crystal; symmetry; system; functional; volume [Å³/atom]; experimental value
fluorite-type PtSn2; Fm-3m, #225; biaxial ε∥ = -1%, (111) plane; PET-OMAD-S (machine-learned potential); 22.3; unstrained PtSn2 (Fm-3m): volume 22.19 Å³/atom (diffraction)
LiTaIrAl; F-43m, #216; biaxial ε∥ = +4.5%, (001) plane; GGA-PBEsol; 14.9; -
ordered AgAlSe1.5Te0.5; C2, #5; biaxial ε∥ = -2%, (001) plane; r²SCAN; 25.6; -
ZrAgGa2; P4/mmm; at 6 GPa; GGA-PBEsol; 16.3; -
Cu2Sb-type MnAlGe; -; at 10 gigapascals; r²SCAN; 13.8; MnAlGe (P4/nmm) at ambient pressure: volume 15.15 Å³/atom (diffraction)
LiHg2TlSe4; I-42m, #121; -; PET-MAD-S 1.6 (machine-learned potential); 28.6; -
LaLuO3; P-6m2, #187; -; SOGGA; 19.5; -
Zr2Al; I4/mmm, #139; -; PET-OMAD-S (machine-learned potential); 20.1; -
SrScZn2Ga2; P-3m1, #164; -; LDA; 19.6; -
MgLi2SnSSe3; Cm, #8; -; GGA-PBEsol; 24.2; -
Hf3Se4Te2; C2/m, #12; -; r2SCAN+D3(BJ); 27.4; -
ordered GeS0.5SeTe0.5; P3m1, #156; -; r2SCAN+rVV10; 23.4; -